First-principles data

Formula  Space group  System  experiment  Theory  Remark  Result
Sc10Ge3Sb3  Amm2  -  -  r2SCAN+rVV10  -  net spin moment 0.00 μ_B/atom
orthorhombic Sr3Al3Si2 (001)  Cmcm  slab: large  -  BEEF-vdW, on RPBE's structures  -  BEEF-vdW chlorine adsorption energy E_ads -2.71 eV
BaIn2Te2S2  Cccm  (001) surface  -  r2SCAN+rVV10  -  surface energy γ 0.44 J m-2
hexagonal LiCd3  P63/mmc  -  -  r2SCAN  -  bulk modulus B_0 49 GPa
monoclinic Ba2PtIn3 (20-1)  Cm  -  -  RPBE  -  RPBE-calculated carbon adsorption energy ΔE_C* 3.52 eV
rhombohedral Mg4Ag3Sn  R-3m  -  -  r2SCAN  -  bulk modulus B_0 62 GPa
tetragonal MnCo4Ga5 (100)  P4/mmm  -  -  r2SCAN  -  electron work function 4.11 eV
tetragonal TiSn2O6  P42/mnm  -  -  r2SCAN  -  self-trapped electron level depth 0.77 eV; electron self-trapping energy 0.16 eV
monoclinic Ti2V2C3  C2/m  -  -  r2SCAN  -  bulk modulus B_0 214 GPa
orthorhombic Sc3As2Se (103)  Immm  -  -  PBEsol  -  surface energy γ 0.71 J m-2
monoclinic YZn16Hf7O32  C2/m  -  -  r2SCANh  -  net spin moment 0.00 μ_B/atom
tetragonal Y9Sb5O5  P4/n  -  -  r2SCAN+rVV10  -  computed band gap 0.00 eV
monoclinic Ag2ZnSiSeS3 (010)  Cm  sites: 2  -  the study of adsorption in the RPA (on RPBE's orbitals and r2SCAN's structures)  -  CO adsorption energy E_ads calculated within the random-phase approximation (RPA) -0.20 eV
orthorhombic In3AsSe2  Immm  -  -  r2SCAN  -  mass density 6.60 g/cm3; energy above the convex hull of competing phases 107 meV/atom; E_coh 2.99 eV/atom; density of states at the Fermi level 0.26 per eV per atom
LaMg6Sn2  P4/mmm  -  -  r2SCAN  -  net spin moment 0.00 μ_B/atom
cubic Ta  Im-3m  -  volume 18.06 Å³/atom (diffraction)  r2SCAN+D4  -  cell volume per atom 18.0 Å³/atom
triclinic Sm3AuO6  P-1  -  -  HSE06  4f levels left out  computed band gap 3.49 eV
tetragonal PdSe (110)  P42/m  -  -  r2SCAN  -  electron work function 5.47 eV
monoclinic Mn4Fe3Al  Cm  -  -  r2SCAN  -  shear modulus G 60 GPa; tensile modulus 153 GPa
orthorhombic Nd11Ir4In9  Cmmm  -  -  r2SCAN  -  mass density 8.87 g/cm3; energy above the convex hull of competing phases -37 meV/atom; density of states at the Fermi level 0.53 per eV per atom
cubic U3Pt3Sb4  I-43d  -  -  r2SCAN  -  formation enthalpy -0.88 eV/atom
monoclinic YMn8Fe4 (110)  Cm  -  -  r2SCAN  -  surface energy γ 1.90 J m-2
trigonal MoSeS  P-3m1  -  MoSeS (P3m1): optical gap 1.68 eV (film, 1 layer, photoluminescence)  G0W0@r2SCAN  -  computed electronic energy gap E_g in the G0W0 approximation 1.21 eV
Ta4N5  I4/m  -  -  r2SCAN  -  elongation of the Wulff shape 1; flatness of the crystal's equilibrium form 1.02; Wulff area fraction of the main facet family 60.5 %; weighted surface energy of the Wulff shape 1.60 J m-2; formation energy at a particle size of 5 nm -1.108 eV/atom; Wulff shape sphericity Ψ 0.83
trigonal Li4Ag4In (10-12)  P-3m1  -  -  r2SCAN  -  surface energy γ 0.77 J m-2
perovskite-type LuRh3B  -  -  -  r2SCAN  -  shear modulus G 100 GPa; tensile modulus 258 GPa
hexagonal Mg7Ga  P-6m2  -  -  r2SCAN  -  cell volume per atom 21.4 Å³/atom
L12-ordered CoNi3 (111)  -  -  -  RPBE  on (111), next to Co and Ni  RPBE energy barrier for N2 dissociation from the molecularly adsorbed state 2.40 eV; activation barrier E_a for dissociating gaseous N2 on the surface, calculated with the RPBE functional 2.15 eV; RPBE energy of N2 fragments coadsorbed on neighboring sites 1.12 eV; RPBE transition-state energy for N2 dissociation 2.147 eV
monoclinic YSc2AsTe3 (001)  P21/m  -  -  r2SCAN  on (001), O next to Sc and Y, H to Te  final-state energy for H2O dissociation onto adjacent sites (r2SCAN) -1.41 eV
Ca2Mg3Al  R-3m  -  -  r2SCAN+rVV10  -  computed band gap 0.00 eV
monoclinic YP5 (100)  P21/m  -  -  r2SCAN  -  valence band maximum below the vacuum level 4.47 eV
AgCu7Ga8O16  P1  (-111) surface  -  r2SCAN  -  surface energy γ 0.85 J m-2